tetragonal MgZr3Co2 (P4/mmm), (110) surface, slab thickness = 6.5 Å by EAM (force field) → E_surf 1.71 J m-2
monoclinic RbK3Cu2As2 (Pm) by r²SCAN-L → calculated widest gap in the density of states around E_F 1.213 eV, calculated electronic gap between occupied and empty levels 1.213 eV
tetragonal Sc4Co3Ge (P4/mmm) by PBEsol → net spin moment 0.13 Bohr magnetons per atom
hexagonal tungsten disilicide (P6222) by AM05 → calculated electronic gap between occupied and empty levels 0.027 eV
cubic ceria, (111) surface, slab thickness = 12.5 Å by HSE06 → ionisation energy 7.23 eV [observed: CeO2 (Fm-3m): ionisation energy = 7.7 eV (film, (111) face, photoelectron spectroscopy)]
LaZnAs2, (100)-oriented film, ~8 Å thick, indexed on the ordered crystal's axes, outermost Zn replaced by Cd by mBEEF → WF 4.12 eV
rhombohedral CdZn3S4 (R3m), (11-20) surface, slab thickness = 5.8 Å by HSE06 → conduction band minimum below the vacuum level 3.36 eV
rhombohedral CoNi3 (R-3m) by PBEsol → atomic volume 10.4 A^3/atom
triclinic LiInI4O12 (P-1) by PET-MAD-S 1.6+D3(BJ) (machine-learned potential) → atomic volume 14.7 A^3/atom
tetragonal Ca4Ir (I41/amd) by r²SCAN → ΔE_f -0.27 eV per atom
TaNbVW, (110)-oriented film, ≈11 Å thick, Nb → Ti substitution at the outermost Nb sites by PBEsol → density of states within about 0.2 eV of the Fermi energy 1.389 states/eV per atom
tetragonal Ca2Zn4Ga3Si (P-4m2), In substitutional on Zn (site 3 of 3), substituted fraction x = 1/12 by r²SCAN → density of states within about 0.4 eV of the Fermi energy 0.286 states/eV per atom
trigonal GaAl3As4 (P3m1), Zn substitutional on Al (site 2 of 3), substituted fraction x = 1/12 by r²SCAN+rVV10 (remark: doubtful: it includes the strain energy of another functional's geometry) → substitution energy 1.31 eV
monoclinic K3Na3Pt3SbTe5 (Cm), middle pair by PET-OMat-S+D3(BJ) (machine-learned potential) → pair interaction energy (negative = attractive) 0.062 eV
orthorhombic Au2GaSn2 (Cmc21) by r²SCAN → calculated E_gap 0.00 eV
trigonal Rh2Pd7 (P-31m) by PBEsol (remark: without LO-TO splitting) → maximum zone-center phonon frequency (no LO-TO splitting) 216 cm^-1
monoclinic Y4N2Te3 (C2/m) by AM05 → m_e* 0.51 m_e
Y2IrNi3Ga4 (C222), Co substituting for Ni (4-fold site), 1 in 9 by HSE06 → substitution energy 0.86 eV
orthorhombic Pd6AuIn5 (Immm), (001) surface, slab thickness = 20.5 Å by r²SCAN → average distance from each atom to its closest neighbor 2.773 angstrom, separation of the film's two opposite outermost atomic planes 18.83 angstrom, shortest interatomic distance 2.711 angstrom
orthorhombic V3Cr3Mn2 (Pmmm), Sn substitutional on Cr (next to 2 Cr and 6 V), substituted fraction x = 1/12 by SOGGA → density of states within about 0.4 eV of the Fermi energy 0.668 states/eV per atom
orthorhombic barium titanate (Amm2), As substitutional on O (next to 2 Ti), substituted fraction x = 1/24 by mTASK → net spin magnetisation per cell 1 μ_B, largest local magnetic moment (spin contribution) 0.410 μ_B
trigonal VTaNbC3 (P3m1), neutral Ta-site vacancy (site 2 of 2), supercell of 48 atoms by r²SCAN+rVV10+SOC → density of states within about 0.4 eV of the Fermi energy 0.356 states/eV per atom
monoclinic HfTa4VC4 (P2/m), neutral Ta-site vacancy (site 1 of 2), 30-atom cell, μ_i = μ_i(pure element) by PBEsol (remark: doubtful: it relaxed to a cell whose proportions differ from the given one's by over 8%) → defect formation enthalpy ΔH_f 5.63 eV
monoclinic YScGa2N4 (P2/m), neutral N-site vacancy (next to 3 Ga, 1 Sc and 2 Y), 32-atom cell, μ_i = μ_i(pure element) by r²SCAN+D3(BJ) → defect formation enthalpy ΔH_f 3.20 eV